formula & space group & case & functional & remark & result & measured \\
\hline
Na2AgTiF7 & Cm & - & PBEsol & - & E_f -2.70 eV atom⁻¹ & - \\
MgTi2Rh3 & P4/mmm & - & HSE06 & - & density of states within about 0.2 eV of the Fermi energy 0.523 states/eV per atom & - \\
IrAuSe2 & No. 166 & - & PET-OMAD-S (machine-learned potential) & - & E_f -0.16 eV atom⁻¹ & - \\
AuNi4Lu & No. 216 & in the unit cell of HfNi4Au & PBEsol+DMFT & - & max. long-lived d moment (PM state) 0.163 μB; largest instantaneous d-shell moment m_inst 1.010 μB; quasiparticle mass enhancement 1.683 & - \\
IrLaCa & No. 107 & in the unit cell of CaLaNi & BLYP & doubtful & density of states within about 0.2 eV of the Fermi energy 0.627 states/eV per atom; Fermi-surface average of vF 2.150 10⁵ m/s & - \\
VMoN & No. 156 & in the unit cell of TiVN & PBEsol+DMFT & - & max. long-lived d moment (PM state) 0.230 μB; largest instantaneous d-shell moment m_inst 1.792 μB; quasiparticle mass enhancement 1.252 & - \\
RbLi2SbBr6 & R-3 & +1.6% biaxial strain in the (0001) plane, other dimensions held & PBEsol & - & lowest zone-center optical phonon frequency (negative if imaginary) 38.24 1/cm & - \\
YCuS2 & No. 62 & - & r2SCAN & without LO-TO splitting & maximum zone-center phonon frequency (no LO-TO splitting) 372 1/cm & - \\
Mg2Zn2HfSnO8 & C2/m & - & SevenNet-l3i5 (machine-learned potential) & - & mean atomic volume 12.0 Å^3/atom & - \\
Ba3GeO5 & P-43m & - & rigid-ion Morse (force field) & - & G_VRH 25.37 GPa; modulus of elasticity (Hill average) 66.27 GPa; stiffness matrix element C11 78.53 GPa; stiffness matrix element C12 46.23 GPa; stiffness matrix element C44 34.33 GPa; isotropic Poisson ratio (VRH) 0.306 & - \\
Al2ZnCr & No. 119 & - & HSE06 & doubtful: a missing or small moment may come from starting with too little spin, or none & mean atomic volume 13.4 Å^3/atom & - \\
TiPd3 & I4/mmm & - & LDA & - & mean atomic volume 14.2 Å^3/atom & TiPd3 (Pm-3m): volume = 13.94 Å³/atom (diffraction) \\
Nb2Ga3Pd3 & C222 & - & PBEsol & - & density of states within about 0.4 eV of the Fermi energy 0.748 states/eV per atom; frequency of the highest optical mode at Γ in the computed cell 234.4 1/cm & - \\
Heusler MnCo2Sb & - & P = 1.5 GPa & CHGNet 0.3.0 (machine-learned potential) & without LO-TO splitting & maximum zone-center phonon frequency (no LO-TO splitting) 148 1/cm & - \\
AlIrTaLi & No. 216 & - & PBEsol & - & bulk modulus 192 GPa & - \\
Mg2SiS4 & Fd-3m & - & PET-OMat-S (machine-learned potential) & - & mean atomic volume 19.1 Å^3/atom & - \\